DFT results

Mg3S2Se in No. 146 by PET-MAD-S 1.6 (machine-learned potential) → formation energy per atom -1.6 eV atom⁻¹
InSe, free-standing 2D crystal, 180°-twisted bilayer, Se-on-Se stacking by DFT-PBEsol → conduction band minimum below the vacuum level 4.4 eV
Ru4NbTaTi2 in No. 123, superlattice with 1/1 periodicity by DFT-PBEsol → density of states within about 0.4 eV of the Fermi energy 0.712 states/eV per atom
In2S3, free-standing 2D crystal, bilayer, 0° twist, S over deeper-lying S by HSEsol → conduction band minimum below the vacuum level 5.8 eV
Ni2RuPtGe4 in No. 6 by DFT-PBEsol (remark: doubtful: it relaxed to a cell whose proportions differ from the given one's by over 8%) → volume per atom 15 Å³ per atom
SnSe2, free-standing 2D crystal by HSE06@PBE → VBM depth below vacuum 6.5 eV
Ga2Al2N2PAs in No. 6, superlattice with 3/3 periodicity by DFT-PBEsol → mean shortest distance from Ga to any other atom 2.032 angstrom, mean shortest distance from Al to any other atom 1.951 angstrom
BiSbSe2Te, free-standing 2D crystal by PET-OMat-S+D3(BJ) (machine-learned potential) → formation energy per atom -0.2 eV atom⁻¹
Nb5TaN6 in No. 189 by SevenNet-0 (machine-learned potential) → volume per atom 11 Å³ per atom
Al2AgCuSe4 in No. 7, superlattice with 2/2 periodicity by DFT (LDA) → harmonic mean of the directional hole effective masses 0.324 m_0
MgGeAsP in I212121, 1 + 1 superlattice by GLLB-SC → CBM effective mass 0.43 m_0
rutile VO2 in P42/mnm by revPBE → magnetic moment per atom 0.3 μB/atom
GaIn3Te2SeS in No. 156, superlattice with 1/1 periodicity by MACE-MPA-0+D3(BJ) (machine-learned potential) → K_0 25 GPa
SnS2, free-standing 2D crystal, bilayer, 0° twist, S over deeper-lying S by r2SCAN+rVV10 → VBM depth below vacuum 7.1 eV
antifluorite Rb2Se by DFT-PBEsol → volume per atom 42 Å³ per atom [experiment: volume = 42.97 Å³/atom (diffraction)]
InSc2 in No. 194 by DFT-PBE → volume per atom 23 Å³ per atom
Sr2TiSnO6 in P4/mmm by DFT (LDA) → volume per atom 12 Å³ per atom
Ga3InAs2SbP in No. 6, superlattice with 2/2 periodicity by DFT-PBEsol → Sb–neighbour distance averaged over the 4 closest atoms 2.631 angstrom, P–neighbour distance averaged over the 4 closest atoms 2.471 angstrom
MnAlSi in P4/nmm by rSCAN → density of states within about 0.4 eV of the Fermi energy 0.363 states/eV per atom, spin polarization around the Fermi energy -17.30 %, largest on-site spin moment 1.909 μB
PbBrCl in Cmmm, 1 + 1 superlattice by DFT-PBEsol → harmonic mean of the directional hole effective masses 0.969 m_0
Au3CuSb4 in P2/m by DFT-r2SCAN → Sb–neighbour distance averaged over the 6 closest atoms 2.871 angstrom
Cu2Ni2PtCo in No. 156, superlattice with 1/1 periodicity by DFT-PBEsol → formation energy per atom 0.1 eV atom⁻¹
NbZrN2 in No. 123 by PET-OMAD-S (machine-learned potential) → formation energy per atom -1.6 eV atom⁻¹
BiAsSe2Te, sheet, two layers, turned 180°, Te over Se by HSEsol (remark: doubtful) → VBM depth below vacuum 6.1 eV
MoSeTe, free-standing 2D crystal, two monolayers in the same orientation, tellurium above selenium by vdW-DF → bilayer E_bind per unit area 0.213 J/m²
BiSbSeTe2, sheet by PBE+D3(BJ) (remark: doubtful) → VBM depth below vacuum 5.5 eV
In2SeS, sheet, two layers, turned 180°, Se over a hollow by PET-MAD-S 1.6+D3(BJ) (machine-learned potential) → bilayer E_bind per unit area 0.286 J/m²
FeCoNi2B4 in Pmm2, 1 + 1 superlattice by DFT-PBE (remark: doubtful: it includes the strain energy of another functional's geometry) → formation energy per atom -0.3 eV atom⁻¹
MgCdAsI in No. 160 by AM05 → volume per atom 34 Å³ per atom
InSbSe2Te, free-standing 2D crystal, two monolayers in the same orientation, tellurium above indium by PBE+D3(BJ) → vacuum work function 5.6 eV
ZnCd3S2TeSe in No. 6, superlattice with 1/1 periodicity by PET-MAD-S 1.6 (machine-learned potential) → θ_D from the mean sound velocity 203.6 K
NbS2, free-standing 2D crystal, bilayer, 0° twist, S over deeper-lying S by DFT-r2SCAN → vacuum work function 5.5 eV